Simulation summary

Formula, Symmetry, Case, Method, Remark, Result, measured
cubic barium zirconium oxide, -, -, GGA-PBE, -, K_0 149 GPa, -
W₂MoO₉, "Cmmm, #65", "(001) biaxial strain, ε_∥ = +3.6%, ε_⊥ = 0", HSE06@PBE, -, calculated band-gap energy 1.8 eV, -
ordered Hf₀.₅Zr₀.₅SiO₄, "Pmmm, #47", -, SevenNet-0 (machine-learned potential), -, formation energy from the elements -2.8 eV per atom, -
LaSc2S4I, P4/mmm, -, GGA-PBEsol, -, formation energy from the elements -1.8 eV per atom, -
FeCoB, "Amm2, #38", +3% [100] uniaxial strain, LAK, doubtful, average volume per atom 10 Å³/atom, -
Ta₂O₅ (ditantalum pentoxide), "Cmmm, #65", -, r²SCAN, doubtful, CBM effective mass 0.43 m₀, -
CsAuO, "Cmcm, #63", -, MACE-MPA-0+D3(BJ) (machine-learned potential), -, average volume per atom 31 Å³/atom, CsAuO (I4/mmm): volume 26.54 Å³/atom (diffraction)
fcc cobalt metal, -, -, PBE+rVV10L, -, total magnetic moment per atom 1.6 μB/atom, saturation moment per atom 1.8 μB (fcc)
ZnS (zinc monosulfide), "P6₄22, #181", -, GGA-PBE, -, energy difference ΔE with respect to the zincblende phase 187.1 meV per atom, -
ordered ZnS₀.₅Se₀.₅, "P3m1, #156", "biaxial ε_∥ = -1.5%, (0001) plane", PBE+D3, -, calculated lowest direct bandgap 1.376 eV, -
rock-salt potassium iodide, -, -, GGA-PBEsol, -, "ε_∞ (isotropic average) 2.950; n_avg (long-wavelength limit, mean over directions) 1.718; optical birefringence (extraordinary minus ordinary) 0.000", "electronic permittivity 2.7, refractive index 1.665 (cubic, single crystal, at 589 nm, 298 K)"
YAH (yttrium monoaluminate), -, -1.6% [11̄00] uniaxial strain, MACE-MPA-0+D3(BJ) (machine-learned potential), -, "strain energy E_s 1.444 meV per atom; σ (uniaxial, tension positive) -2.442 GPa", -
TaS₂ (tantalum disulphide), -, "2D form, ε_biax = +2% in plane", GGA-PBEsol, -, vacuum work function 6.0 eV, -
In₅AlP₄As₂, "Cm, #8", -, GGA-PBEsol, doubtful, "ε_∞ (isotropic average) 11.73; n_avg (long-wavelength limit, mean over directions) 3.425", -
CuPt-type GaSb₀.₅As₀.₅, -, -, GGA-PBEsol, doubtful, DOS within ~0.2 eV of E_F 0.027 states/eV per atom, -
ordered Hf₀.₅Zr₀.₅O₂, "P4̄m2, #115", +1% [110] uniaxial strain, GGA-PBEsol, -, average volume per atom 11 Å³/atom, -
GeSi₄C, "Imm2, #44", +1% [001] uniaxial strain, LDA, -, average volume per atom 17 Å³/atom, -
In2GaAlN4, Cm, +0.75% uniaxial strain along [100], GGA-PBE, -, average volume per atom 14 Å³/atom, -
MnCo3, Pmmm, -, GGA-PBEsol, doubtful, formation energy from the elements 0.1 eV per atom, -
ordered Ga₀.₅Al₀.₅As₀.₅P₀.₅, "Cm, #8", -, HSE06@PBE, -, calculated band-gap energy 2.1 eV, -
TiSi₃O₈, "P3m1, #156", "biaxial ε_∥ = +1.5%, (101̄0) plane", rigid-ion Morse (force field), -, strain energy E_s 4.535 meV per atom; avg. in-plane stress (+ = tension) 3.121 GPa, -
MnCl₂ (manganous chloride), "C2/m, #12", "(001) biaxial strain, ε_∥ = -3%, ε_⊥ = 0", GGA-PBEsol, -, maximum spin magnetic moment on a single atom 4.273 Bohr magnetons, -
VNb₃S₄Se₄, "P3̄m1, #164", -, PBE+D3(BJ), -, total magnetic moment per atom 0.1 μB/atom, -
ordered Mg₀.₇₅Cd₀.₂₅, "Pm3̄m, #221", +1.6% [001] uniaxial strain, GGA-PBEsol, -, theoretical density 3.589 g/cm³; nearest-neighbor distance averaged over all atoms 3.096 Å; minimum distance from Mg to its nearest neighbors 3.096 Å; largest Mg–ligand distance in the first coordination shell 3.130 Å; ⟨ε_⊥⟩ -0.574 %, -
Cs₂SrV₄O₁₂, "P4/mmm, #123", +1.5% [001] uniaxial strain, GGA-PBEsol, -, CBM effective mass 2.22 m₀, -
KLiNb2O6, C2, -, r²SCAN, -, lattice parameter along the a axis 5.261 Å; b-axis lattice constant 9.623 Å; c lattice constant 5.479 Å; theoretical density 3.926 g/cm³; nearest-neighbor distance averaged over all atoms 2.025 Å; cell angle beta (conventional cell) 91.04 deg, -
ordered AlIn₀.₅Ga₀.₅O₃, "R3, #146", external pressure of 6 GPa, PBE+D3(BJ), -, average volume per atom 10 Å³/atom, -
LaAgAl₃, "I4mm, #107", -, LDA, -, DOS within ~0.2 eV of E_F 0.283 states/eV per atom, -
ordered MoSSe₀.₅Te₀.₅, "P3m1, #156", +2% [0001] uniaxial strain, PBE+D3(BJ), -, "strain energy E_s 1.220 meV per atom; σ (uniaxial, tension positive) 1.134 GPa", -
Cr₃Ge, "Pm3̄m, #221", "biaxial ε_∥ = -0.75%, (111) plane", GGA-PBE, -, DOS within ~0.2 eV of E_F 1.361 states/eV per atom; average band velocity magnitude at E_F 2.363 10⁵ m/s; strain energy E_s 1.211 meV per atom; avg. in-plane stress (+ = tension) -2.309 GPa, -
HfPtSi, "F4̄3m, #216", -, rev-vdW-DF2, -, CBM effective mass 1.05 m₀, -
Y3Sc4N7, R-3m, R-3m order with 43% unlike pairs, HSEsol, -, calculated band-gap energy 0.9 eV, -